Computed values

According to PET-OMAD-S (machine-learned potential), Mg2GeSiN4 (Pc) has a G$_{Hill}$ of 92.26 GPa and a polycrystalline Young's modulus (Hill) of 232.6 GPa. According to LDA, a Cu substitutional on Si ($\mathrm{Cu_{Si}}$) (next to 3 Ni and 6 Pd) in Ni1 Pd1 Si1 (P31m) (1 in every 9 substituted) has a unit cell dimension a of 6.005 Å, a unit-cell parameter c of 3.457 Å, an average distance from the dopant site to its 9 nearest neighbors of 2.502 Å and a change in average atomic volume of 0.067 %. According to PBE, Sb substituting for Cd in CdZnSSe (P3m1) (11.1% Sb) has a theoretical largest spacing between adjacent energy levels near the Fermi level of 0.833 eV and a theoretical E$_{LUMO}$ − E$_{HOMO}$ of 0.000 eV. In the lab, Cd0.5Zn0.5S0.5Se0.5 (wurtzite, P63mc) shows a band gap of 2.43 eV (film, 300 K, optical transmission). At the PBE+D3(BJ) level, an O substitutional on N ($\mathrm{O_{N}}$) in β-gallium(III) nitride (1 in every 16 substituted) shows a theoretical largest spacing between adjacent energy levels near the Fermi level of 1.357 eV and a theoretical E$_{LUMO}$ − E$_{HOMO}$ of 0.000 eV. When undoped GaN (zinc blende, F-43m) is measured, the band gap is 3.28 eV (direct). According to RPBE, the (11-20) surface of InGa4Sb5 (R3m) (6.6 Å film) has an IP of 4.4 eV. According to PBE+D3(BJ), a neutral In-on-Te antisite defect ($\mathrm{In_{Te}}$) in Ga2 In2 Se3 Te1 (P3m1) (supercell size: 32 atoms) has a mean outward displacement of first-shell atoms from the defect site of -0.254 Å and a largest displacement magnitude among host-lattice atoms of 0.318 Å. According to rev-vdW-DF2, a 2D slab of I4 Mg1 Zn1 (P2/m) (1 layer thick) has an electron band mass of 0.39 m0. At the SCAN level, a Ge substitutional on C ($\mathrm{Ge_{C}}$) in As2 C1 Sc2 Sr2 (P-6m2) (1 in every 4 substituted) shows a density of states N(E) averaged over approximately E$_{F}$ ± 0.4 eV of 0.326 states/eV per atom. According to PBEsol, wurtzite GaAs (P63mc) has a theoretical band-gap energy of 0.4 eV. Measurements on GaAs (phase not stated) find a band gap of 1.43 eV (near room temperature). According to PBE+D3(BJ), a 2D slab of Sb$_{2}$Te$_{3}$ (antimony tritelluride) (R-3m) (2 monolayers) has a cleavage energy of 0.5 J m⁻². At the rev-vdW-DF2 level, a 2D slab of Bi4 S5 Sb2 Te4 shows an E$_{vac}$ − E$_{CBM}$ of 5.0 eV. At the LDA level, a 2D slab of 1T-cobalt ditelluride (1 layer thick) (remark: doubtful: it includes the strain energy of another functional's geometry) shows an E$_{f}$ of 0.0 eV atom⁻¹. According to r2SCAN+rVV10, Cl3 Cs2 F3 Si1 (Fmm2) has an orientationally averaged effective hole mass (harmonic average) of 1.524 m0. According to PBEsol, GaScN2 (R3m) has a volume of 13 Å³/atom. According to PBE, the (100) surface plane of HfTiO$_{4}$ (hafnium titanate) (I-4m2) (slab thickness = 3.9 Å) has an IP of 7.2 eV. According to revPBE, Ni6InSnBiSb (Pmm2) has a theoretical band-gap energy of 0.0 eV. At the MACE-MPA-0 (machine-learned potential) level, the (0001) surface plane of ilmenite nickel titanium oxide (R-3) (slab thickness = 13.6 Å) shows an E$_{surf}$ of 1.9 J m⁻². According to PBE, Mg3ZnIn2 (Amm2) has a theoretical band-gap energy of 0.0 eV. According to PBE, In4Al4P4Sb3As (R3m) has a bulk modulus B$_{0}$ of 55 GPa. According to PET-MAD-S 1.6 (machine-learned potential), Ga3 Ta2 (P4/m) has an E$_{f}$ of -0.2 eV atom⁻¹. At the HSE06@PBE level, a sheet of InGaSSe (P63mc) (4 layers) (remark: doubtful) shows an E$_{vac}$ − E$_{CBM}$ of 4.6 eV. At the SevenNet-0 (machine-learned potential) level, Ga6P3As2Sb (P3m1) shows an elastic tensor component C$_{44}$ of 21.70 GPa, a Poisson's ratio (Voigt–Reuss–Hill average) of 0.320 and an estimated Vickers hardness (empirical correlation) of 3.784 GPa. At the PBE level, the (001) surface plane of face-centered cubic elemental silver (slab thickness = 12.4 Å) shows an E$_{surf}$ of 0.8 J m⁻². Measurements on Ag (Fm-3m) find a mean surface energy of 1.1 J/m² (solid-vapour, at the melting point). At the PET-MAD-S 1.6 (machine-learned potential) level, B2 IrAl (Pm-3m) shows a volume of 13 Å³/atom.